Simulation summary

Calculations on InMe3 adsorbed on hydroxylated monoclinic HfO2(001), with 7.6 bridging OH per nm² (not dissociated, surface concentration 0.95E14 cm-2) with ωB97M-V//r2SCAN+rVV10 (remark: not checked against measurements) yield an adsorption energy E_ads (negative = exothermic) of -1.24 eV.
Calculations on a vacancy of B next to interstitial H in cubic BAs in F-43m (in its lowest form at each charge) with DD-r2SCAN (remark: not checked against measurements) yield a transition level ε(2-/-) measured from the VBM of 1.12 eV, a pressure coefficient of the energy separation from the VBM up to the (-1/-2) level of 7 meV/GPa and a pressure derivative of the (-1/-2) level depth below the conduction-band minimum of -14 meV/GPa.
With ωB97M-V//ωB97X-D3(BJ), we obtain for the gas-phase dissociation Ir(acac)(C2H4)⁺ → Ir(acac) + C2H4⁺ (acac: acetylacetonato) (remark: not checked against measurements) a dissociation energy (T = 0 K) of 5.91 eV.
With one-shot HSE06 on r2SCAN+rVV10 orbitals and geometries, we obtain for a free-standing ZrO2 slab (parent phase: tetragonal P42/nmc, orientation: (101), cation layers: 5) (Miller indices based on a 3.6 × 3.6 × 5.2 Å unit cell, relaxed in-plane lattice constants, areas taken before relaxation, unpassivated) (remark: not checked against measurements; the k-mesh can miss a band edge) a χ (bulk CBM, two-surface average) of 2.65 eV.
Calculations on Ge (Fd-3m) doped with 1.85 at.% substitutional Te (8.1×10²⁰ cm⁻³) (neutral dopants in a periodic supercell, undoped r2SCAN lattice parameters, without SOC, CBM taken at L) with HSE06 on r2SCAN geometries (remark: this method missed its lab check) yield an increase in the optical gap ΔEg,opt (undoped host, rigid bands, equal electron density) of 0.615 eV, an optical effective mass of the undoped host in the rigid-band approximation at the same electron concentration of 0.212 mₑ and an unscreened intraband plasma energy ħω_p of the dopant-free host with the Fermi level rigidly shifted to the same electron density of 3.24 eV.
Calculations on the gas-phase dissociative ionization e⁻ + AlH(OMe)2 → Al(OMe)2 + H⁺ + 2 e⁻ with B2GP-PLYP-D3(BJ)//ωB97X-D3(BJ) (remark: not checked against measurements) yield a thermochemical onset at 0 K of 17.16 eV.
With GGA-PBEsol, we obtain for 4-atom Rh cluster on the Ru(0001) surface (lowest-energy structure found, unreacted with the surface) (remark: the same calculation in r2SCAN+rVV10 missed its lab check; a larger cell may hold a lower, longer shape) an energy released per atom when isolated adatoms aggregate into the cluster (positive if exothermic) of 0.40 eV, a binding energy of one atom to the rest of the adsorbed cluster, relative to an isolated adatom (positive if bound) of 0.62 eV, an E_form per atom (vs. bulk metal) of 0.56 eV, an average binding energy per atom of the supported cluster, free-atom reference (positive = bound) of 6.12 eV and an E_2 + E_2 − EN (adsorbed clusters, N the total number of atoms) of 0.90 eV.
Calculations on LaRhZn in Pnma (c > a > b) with r²SCAN yield a lattice parameter along the a axis of 7.459 angstrom, a cell parameter along the b axis of 4.025 angstrom and a c lattice constant of 16.471 angstrom. Experimentally, it has a = 7.385, b = 4.065, c = 16.565 Å (single crystal, single-crystal X-ray diffraction, on the paper's own axes).
With optB88-vdW//rev-vdW-DF2, we obtain for the reaction Al(CH3)2* + IrCl(CO)3* → Al(CH3)2Cl* + Ir(CO)3* on Al/Ir-terminated IrAl(110) (remark: the same calculation in rev-vdW-DF2 missed its lab check) an Ea relative to separately adsorbed reactants of 0.16 eV.
Calculations on an As atom (bonded to 1 Al at 2.42 Å, 1 As at 2.52 Å, 1 Ga at 2.64 Å and 1 In at 2.66 Å; 1.3 Å into the In0.5Ga0.5As from the interface) in a stack of Al2O3 on arsenic-terminated (001) In0.5Ga0.5As with HSE (remark: one small model of the interface; the alloy is an ordered stand-in) yield a ground-state intrinsic atomic orbital (IAO) charge on the arsenic atom of -0.18 e.
With PBE0-D3(BJ), we obtain for the gas-phase reaction GaCl2(NMe2) → GaCl2 + NMe2 (remark: not checked against measurements) a bond dissociation enthalpy (BDE) at 298 K of 294.1 kJ/mol and an entropy change of the reaction at 298 K and 1 bar of 189 J/(mol K).
With r2SCAN+rVV10, we obtain for (cyclopentadienyl)tris(dimethylamido)hafnium adsorbed on a full inhibitor layer of butylphosphonic acid (bound by BuPO3H2 + OH* → PC4H10O3* + H2O; 3.4 per nm²), less one molecule per cell, on amorphous SiO2 surface with an OH density of 4.1 nm⁻² (1.45 nm² of surface per supercell) (remark: not checked against measurements; one patch of a glass that a learned potential made; the slab has a lower form) a molecular E_ads, negative for exothermic adsorption of -1.03 eV.